How well do first-principles methods describe CuC2NH5I (C2/c)?

Volume: calculated: HSE06+D3 11.43 Å³/atom; r2SCAN+rVV10 11.43 Å³/atom | expt.: 12.18 Å³/atom (293 K, diffraction); 12.16 Å³/atom (90 K, diffraction); 12.18 Å³/atom (150 K, diffraction)